Computed values

Within PBE+rVV10L, a sheet of W2MoS3Se3 (remark: doubtful) is found to have an ionization potential (IP) of 5.3 eV.
A 2D sheet of rhombohedral YbGePI (space group R3m) (1L) was studied in rev-vdW-DF2 (remark: doubtful; 4f levels left out), where its ionization potential (IP) equals 5.9 eV.
Within LDA, the zinc-blende tin carbide (1 1 0) surface (5.4 Å slab, dangling bonds saturated with H) is found to have an ionization potential (IP) of 4.8 eV.
The (100) surface of SnSiO4 (space group P-421m) (6.7 Å film) was studied in LDA, where its ionization potential (IP) equals 8.0 eV.
The (0001) surface of beta-Ge3N4 (space group P63/m) (7.7 Å film) was studied in LAK, where its ionization potential (IP) equals 6.2 eV.
The (11-20) surface of MgZnO2 (space group P3m1) (8.2 Å film) was studied in BLYP, where its ionization potential (IP) equals 5.5 eV.
Within r2SCAN, the monoclinic Ga2Al3P4As (0 1 0) surface (space group Cm) (7.8 Å thick layer) is found to have an ionization potential (IP) of 5.8 eV.
Within r2SCAN, the rhombohedral NaKCl2 (11-20) surface (space group R-3m) (10.6 Å thick layer) is found to have an ionization potential (IP) of 6.2 eV.
A 2D sheet of monoclinic W2SSe3 (space group C2/m) (2-layer slab) was studied in r²SCAN+D3(BJ), where its ionization potential (IP) equals 5.4 eV.
the monoclinic Mg4ZnO5 (1 1 0) surface (space group C2/m) (11.3 Å thick layer) was studied in PBEsol, where its ionization potential (IP) equals 5.1 eV.
Within vdW-DF, the rhombohedral InAlO3 (11-20) surface (space group R3c) (5.2 Å thick layer) is found to have an ionization potential (IP) of 6.5 eV.
Within r²SCAN+D3(BJ), a sheet of MoSSe (space group P3m1) (5 layers) (remark: doubtful) is found to have an ionization potential (IP) of 3.8 eV.
the orthorhombic Li2TaNbO6 (0 1 0) surface (space group Amm2) (10.0 Å thick layer) was studied in LDA, where its ionization potential (IP) equals 7.8 eV.
the orthorhombic sodium tantalate (0 0 1) surface (space group Pnma) (5.5 Å thick layer) was studied in PBE, where its ionization potential (IP) equals 6.0 eV.
Within PBE0@PBE, the B1 strontium selenide (1 1 0) surface (8.8 Å thick layer) is found to have an ionization potential (IP) of 5.2 eV.
Experimentally, GeSe (orthorhombic (GeS-type, Pnma)) has an ionisation energy of 5.47 eV (photoemission). A 2D sheet of alpha-germanium selenide (2-layer slab) was studied in LDA, where its ionization potential (IP) equals 4.8 eV.
Within PBEsol, the zircon-type lutetium phosphate (1 1 0) surface (9.6 Å thick layer) is found to have an ionization potential (IP) of 7.6 eV.
the diamond-cubic germanium (0 0 1) surface (4.3 Å slab, dangling bonds saturated with H) was studied in PBE, where its ionization potential (IP) equals 5.5 eV.
Within HSE06+D3(BJ), a slab model of the (110) surface of zinc sulfide (thickness: approx. 10 Å) is found to have an ionization potential (IP) of 6.7 eV.
Within r2SCAN, the (110) surface of thortveitite (Sc2Si2O7) (space group C2/m) (10.1 Å film) is found to have an ionization potential (IP) of 7.5 eV.
Within PBEsol, the trigonal In6P3SbAs2 (10-10) surface (space group P31m) (19.2 Å thick layer) is found to have an ionization potential (IP) of 4.8 eV.
the trigonal Y3C2I (11-20) surface (space group P-3m1) (3.7 Å thick layer) was studied in HSEsol, where its ionization potential (IP) equals 2.4 eV.
Within optB88-vdW, the tetragonal BaLaGaO4 (1 0 0) surface (space group I4mm) (6.0 Å thick layer) is found to have an ionization potential (IP) of 4.0 eV.
In experiments on AlSb (phase not stated), the ionisation energy is 5.22 eV (photothreshold). Within AM05, the wurtzite aluminum antimonide (10-10) surface (15.0 Å thick layer) is found to have an ionization potential (IP) of 4.6 eV.